With SevenNet-0 (machine-learned potential), we obtain for AlTi3Zr2 [R-3m] (remark: without LO-TO splitting) an ω_max(Γ) of 305 cm^-1. Calculations on Ga2Al2SbAs3 [Pmm2] with GFN1-xTB (tight binding) (remark: without LO-TO splitting) yield an ω_max(Γ) of 358 cm^-1. Calculations on osbornite (TiN) (under biaxial strain of +2% in the (111) plane, other dimensions fixed) with GFN1-xTB (tight binding) (remark: without LO-TO splitting) yield an ω_max(Γ) of 254 cm^-1. Calculations on La2Co2PbSi [P4mm] (on the lattice of La2Co2GeSi) with MACE-MPA-0 (machine-learned potential) (remark: without LO-TO splitting) yield an ω_max(Γ) of 340 cm^-1. Calculations on HgK2Te [Fm-3m] with PBEsol (remark: without LO-TO splitting) yield an ω_max(Γ) of 118 cm^-1. Calculations on bismuthinite (Bi2S3) [Pnma] (-1.6% uniaxial strain along [001]) with r2SCAN+D3(BJ) (remark: without LO-TO splitting) yield an ω_max(Γ) of 306 cm^-1. Calculations on NaGeCl3 [R3c] (+2.25% biaxial strain in the (0001) plane) with r2SCAN+D3(BJ)-ATM (remark: without LO-TO splitting) yield an ω_max(Γ) of 302 cm^-1. With MEAM (force field), we obtain for Fe3Al [Fm-3m] (+3.6% biaxial strain in the (111) plane) (remark: without LO-TO splitting) an ω_max(Γ) of 356 cm^-1. With rVV10, we obtain for AgCN [R3m] (remark: without LO-TO splitting) an ω_max(Γ) of 2156 cm^-1. Measurements on it find a highest zone-centre phonon of 2164 cm⁻¹ (powder, infrared spectroscopy). Calculations on TlNb8 [Fmmm] (at the lattice parameters of Nb8Al) with PBEsol (remark: without LO-TO splitting) yield an ω_max(Γ) of 241 cm^-1. With PBEsol, we obtain for HgNaPS4 [I-4] (remark: without LO-TO splitting) an ω_max(Γ) of 535 cm^-1. Calculations on ZnIrLa [P-6m2] (under uniaxial strain of +1.6% in the [1-100] direction) with rev-vdW-DF2 (remark: without LO-TO splitting) yield an ω_max(Γ) of 207 cm^-1. With r2SCAN, we obtain for PtIrNiCr [Pmmm] (remark: without LO-TO splitting) an ω_max(Γ) of 241 cm^-1. With PBEsol, we obtain for TiW2B2 [P4/mbm] (remark: without LO-TO splitting) an ω_max(Γ) of 668 cm^-1. With PBEsol, we obtain for Ba2SrMn2O8 [R-3m] (-1.5% biaxial strain in the (0001) plane) (remark: without LO-TO splitting) an ω_max(Γ) of 859 cm^-1. With PBEsol, we obtain for ZrSi [Fm-3m] (remark: without LO-TO splitting) an ω_max(Γ) of 362 cm^-1. Calculations on ZrTe2S6 [C2/m] with rVV10 (remark: without LO-TO splitting) yield an ω_max(Γ) of 296 cm^-1. Calculations on ZrNbRe2 [P4/mmm] (+3.38% shear strain between [100] and [001]) with HSE06 (remark: without LO-TO splitting) yield an ω_max(Γ) of 293 cm^-1. Calculations on MoV2O8 [Cmm2] with PBEsol (remark: without LO-TO splitting) yield an ω_max(Γ) of 970 cm^-1. Calculations on AuCuS [Cmcm] with PBEsol (remark: without LO-TO splitting) yield an ω_max(Γ) of 350 cm^-1. Calculations on HfTaPt10 [C2/m] (-1% biaxial strain in the (001) plane) with PBEsol (remark: without LO-TO splitting) yield an ω_max(Γ) of 191 cm^-1. With r2SCAN, we obtain for R-Nb2O5 (under uniaxial strain of +2% in the [010] direction, other dimensions fixed) (remark: without LO-TO splitting) an ω_max(Γ) of 801 cm^-1. Experiment gives unstrained Nb2O5 (N, C2/m) a highest zone-centre phonon of 995 cm⁻¹ (298 K). Calculations on InAl2GaBAs5 [Cm] (+1% biaxial strain in the (001) plane) with HSE06 (remark: without LO-TO splitting) yield an ω_max(Γ) of 600 cm^-1. With Stillinger-Weber (force field), we obtain for Zn2HgCd5Se8 [P3m1] (remark: without LO-TO splitting) an ω_max(Γ) of 314 cm^-1. With EAM (force field), we obtain for Cu2PdNi5 [I4/mmm] (remark: without LO-TO splitting) an ω_max(Γ) of 304 cm^-1. Calculations on VGeAs [I4mm] with PBEsol (remark: without LO-TO splitting) yield an ω_max(Γ) of 252 cm^-1. Calculations on Ba3N2 [R-3c] with r2SCAN (remark: without LO-TO splitting) yield an ω_max(Γ) of 352 cm^-1. With rVV10, we obtain for Br3F [Cmc21] (under 6 GPa) (remark: without LO-TO splitting) an ω_max(Γ) of 290 cm^-1. Calculations on GeTe [Cmcm] with rVV10 (remark: without LO-TO splitting) yield an ω_max(Γ) of 232 cm^-1. Measurements on GeTe (rhombohedral, R3m) find a highest zone-centre phonon of 122 cm⁻¹ (A1 mode, Raman). With PBEsol, we obtain for Pb3RhLa [I4mm] (remark: without LO-TO splitting) an ω_max(Γ) of 201 cm^-1. Calculations on Ag3AsSe4 [P-43m] (biaxial ε∥ = -0.8%, (111) plane) with PET-OMAD-S (machine-learned potential) (remark: without LO-TO splitting) yield an ω_max(Γ) of 231 cm^-1. With r2SCAN+D3(BJ), we obtain for HfTi2Te6 [P-31m] (-3% biaxial strain in the (0001) plane, other dimensions held) (remark: without LO-TO splitting) an ω_max(Γ) of 267 cm^-1.